Computed values

## Nb3 Te2 in No. 139
LDA (VWN) results
mean density of states in a window of roughly ±0.2 eV centred on EF: 0.509 states/eV per atom

## α-V₂O₅, -1.5% biaxial strain parallel to (100)
r2SCAN+rVV10 results
calculated band gap Eg: 1.95 eV
experimental value: unstrained V2O5 (Pmmn): band gap = 2.2 eV (indirect)

## Ag2 S4 Sn1 Zn1 in No. 121
DFT-HSE06 results
calculated band gap Eg: 1.38 eV

## SrCaAlGa in F-43m
HSEsol results
calculated band gap Eg: 0.00 eV

## As3 In5 P1 Sb1 in No. 44
DFT-r2SCAN results
density: 5.414 g cm⁻³
average nearest-neighbor distance: 2.649 Å
lattice parameter a: 4.359 Å
cell length b: 4.359 Å
cell length c: 30.72 Å
mean distance d_avg of the 4 nearest atoms from the In site: 2.668 Å

## ordered Rb₀.₅Na₀.₅Br in No. 166
DFT (LDA) results
atomic volume: 30.1 Å³/atom

## C2 Fe1 N2 Se2 in No. 12
rVV10 results
remark: not the ground state
formation energy: 0.27 eV per atom

## Ru2 Si1 W1 in No. 123
SCAN+rVV10 results
formation energy: -0.43 eV per atom

## chalcopyrite CuAlS₂
DFT-PBEsol results
remark: without LO-TO splitting
ω_max(Γ): 436 cm^-1
experimental value: highest zone-centre phonon = 446 cm⁻¹ (single crystal, 300 K, Raman scattering)

## Ba1 Ca1 Ni1 O6 Sb1 in No. 216
DFT-r2SCAN results
formation energy: -2.04 eV per atom

## Cd3 Hg3 Se2 Te4 in No. 8
PET-MAD-S 1.6 (machine-learned potential) results
remark: without LO-TO splitting
ω_max(Γ): 169 cm^-1

## BaNiSn3 in I4mm, -2% biaxial strain in the (001) plane
DFT-PBEsol results
calculated band gap Eg: 0.00 eV

## Mg1 S1 Se1 Sr1 in No. 160
DFT-PBEsol results
remark: without LO-TO splitting
ω_max(Γ): 265 cm^-1

## As2 Mg1 Sn2 in No. 12
DFT-r2SCAN results
calculated band gap Eg: 0.00 eV

## Mg1 Te3 Zn2 in No. 36
DFT-PBEsol results
calculated direct gap Eg,dir: 1.646 eV

## Nb1 Rb1 S2 in No. 187, cell parameters taken from KNbS₂
HSE03 results
calculated band gap Eg: 0.99 eV

## Al1 Cl2 Ga1 O2 in No. 25
optB88-vdW results
remark: without LO-TO splitting
ω_max(Γ): 753 cm^-1

## ordered Mg₀.₇₅Zn₀.₂₅O in No. 25
DFT-PBEsol results
frequency of the lowest Γ-point optical mode (negative values denote imaginary frequencies): 90.79 cm^-1
Tr(κL)/3 at 300 K: 25.04 W/m·K
average lattice thermal conductivity of the isotopically pure crystal at 300 K: 25.86 W/m·K

## Ca2 N2 Ru1 in No. 139
DFT-r2SCAN results
formation energy: -0.71 eV per atom

## ordered Ba₀.₂₅Ca₀.₇₅Se in No. 123, under 8 GPa
DFT-r2SCAN results
static dielectric constant κ: 11.5

## Cd5 S1 Se3 Te1 in No. 160
r2SCAN+rVV10 results
orientationally averaged effective hole mass (harmonic average): 0.280 m_0

## ordered Ge₀.₅Si₀.₅C in No. 115, -1.2% biaxial strain parallel to (001)
TM results
ΔE vs. the undeformed cell: 4.459 meV per atom
half-trace of the in-plane stress tensor (compression negative): -5.231 GPa

## LaNi2P2 in I4/mmm, +1% biaxial strain in the (001) plane
HSEsol+SOC results
mean density of states in a window of roughly ±0.2 eV centred on EF: 0.284 states/eV per atom

## Y2Ru3Pt in R-3m
DFT-PBEsol results
c33: 296.1 GPa
c44: 78.82 GPa
polycrystalline Poisson's ratio ν (Hill average): 0.340
vL (polycrystal): 5.066 km/s
vt (polycrystal): 2.495 km/s
Debye temperature from elastic wave velocities: 321.5 K